compound, space group, case, experimental value, theory, result
CaSeO4, Pnma, -, CaSeO4 (phase not stated): formation enthalpy = -265.25 kcal/mol (298 K), the RPA on formation and cohesion (on r2SCAN's orbitals), RPA atomization energy per atom 4.15 eV atom⁻¹; ΔE_f^RPA -1.86 eV atom⁻¹
bazirite (barium zirconium silicate), -, -, -, DFT-r2SCAN, K_0 109 GPa
LiNbO3-type manganese metastannate, -, -, -, r2SCAN+U, density ρ 6.23 g/cc; E_hull (compound itself excluded from the hull) 14 meV/atom
Ti4AlSb2, I4/mcm, -, -, DFT-r2SCAN, K_0 86 GPa
Zn4BeS5, I-4m2, -, -, r2SCAN+rVV10, K_0 85 GPa
CoPb2, I4/mcm, treated as non-magnetic, -, DFT-r2SCAN, formation energy 0.41 eV atom⁻¹
SnF3, Fm-3m, -, -, DFT-r2SCAN, modulus of elasticity in shear 15 GPa; Young's modulus (Y) 42 GPa
YNiSb, F-43m, "(100) surface, no spin", -, DFT-r2SCAN, E_vac − E_F 3.35 eV
CsS3Br2, P-1, -, -, r2SCAN+rVV10, density ρ 3.28 g/cc; E_hull (compound itself excluded from the hull) 68 meV/atom; E_coh per atom 2.81 eV atom⁻¹
calcite-type aluminum orthoborate, -, -, "bulk modulus = 207.2 GPa (synchrotron powder XRD in a diamond anvil cell at room temperature), volume = 7.91 Å³/atom (diffraction)", AFQMC on the volume (with the RPA's size correction and r2SCAN's curve), bulk modulus from auxiliary-field quantum Monte Carlo 217 GPa; V_0 (AFQMC) 7.94 Å^3/atom
Na4P2S6 (sodium hexathiohypodiphosphate), C2/m, -, -, DFT-r2SCAN, magnetic moment per atom 0.00 Bohr magnetons per atom
stannite-type copper magnesium tin sulfide, -, anion: S, -, HSEsol, hydrolysis energy (forming H2S) -0.24 eV per H₂O
AgCdInS3, Cc, (110) surface, -, r2SCAN+rVV10, surface energy σ 0.54 J/m²
CrNi4, I4/m, -, -, revTPSS, largest atom-resolved magnetic moment 0.95 μ_B; saturation magnetisation μ_0M_s 0.00 T; magnitude of the spin polarisation of the Fermi-level density of states 0.00 %; energy gain of the FM state over the most stable alternative spin configuration -8.9 meV per magnetic atom
L11 NiCu, -, -, -, PBEsol+DMFT at 600 K with a fixed double counting, magnetic-ion contribution to the states at the poorer edge of the DMFT gap (0 if there is no gap or a wide band sets it) 0.00 %
Fe8Co2Ga, C2/m, (20-1)-oriented surface, -, DFT-r2SCAN, surface energy σ 2.34 J/m²
hexagonal FeInO3, P63/mmc, -, -, r2SCAN+U, modulus of elasticity in shear 75 GPa; Young's modulus (Y) 198 GPa
Ti4TaB6, Cmmm, -, -, DFT-r2SCAN, magnetic moment per atom 0.00 Bohr magnetons per atom
V3Mo2B6, Cmmm, (101)-oriented surface, -, DFT-r2SCAN, surface energy σ 3.04 J/m²
InGeSe, R-3m, -, -, DFT-HSE06, calculated band gap 0.69 eV
In2TeSe, P-6m2, (10-15) surface, -, r2SCAN+rVV10, surface energy σ 0.45 J/m²
Sr2Sn, Pnma, -, -, "a photovoltaic cell's simulation (drift-diffusion, with HSE06's gap and AMSET on r2SCAN's bands)", η_PV (638 nm laser illumination) 6.27 %; fill factor (FF) under a 638 nm laser 56 %; zero-bias spectral responsivity (SR) at a laser wavelength of 638 nm 514 mA/W; open-circuit photovoltage under laser excitation at 638 nm 0.22 V
LiAlO2 (lithium aluminate), I-42d, -, -, DFT-r2SCAN, modulus of elasticity in shear 60 GPa; Young's modulus (Y) 150 GPa
Hf2NbIn, P4/mmm, -, -, "PBEsol+DMFT at 600 K with a fixed double counting, paramagnetic", "paramagnetic DMFT band gap 0.0 eV; mass renormalisation factor within DMFT 1.05; DMFT electronic specific heat coefficient per formula unit 8.7 mJ/(mol K²); largest DMFT instantaneous local moment m_inst along the spin quantisation axis 1.72 μ_B; max. long-lived local moment m_z (DMFT, PM phase) 0.15 μ_B"
LiBiF4, I41/a, -, -, DFT-r2SCAN, modulus of elasticity in shear 27 GPa; Young's modulus (Y) 72 GPa
CdInAsS, R3m, -, -, DFT-HSE06, "calculated smallest direct band-gap energy E_g,dir 0.87 eV; calculated fundamental gap including spin–orbit effects 0.74 eV"
Tc2Si, P21/m, -, -, DFT-r2SCAN, K_0 268 GPa
Mg2Ge2SbP3, C2, -, -, DFT-HSE06, "calculated smallest direct band-gap energy E_g,dir 1.62 eV"
CaAl2O4 (monocalcium aluminate), P21/m, -, CaAl2O4 (P21/c): volume = 12.76 Å³/atom (diffraction), DFT-r2SCAN, mean atomic volume 10.8 Å^3/atom
Mg3NiO4, Pm-3m, -, -, r2SCANh, mean atomic volume 9.1 Å^3/atom
Hf3ZrO8, I-42m, -, -, DFT-HSE06, "calculated smallest direct band-gap energy E_g,dir 6.16 eV"
MgTi3O6, R-3, -, -, r2SCAN linear response, spin-wave velocity v_sw from linear-response theory 117.8 km s⁻¹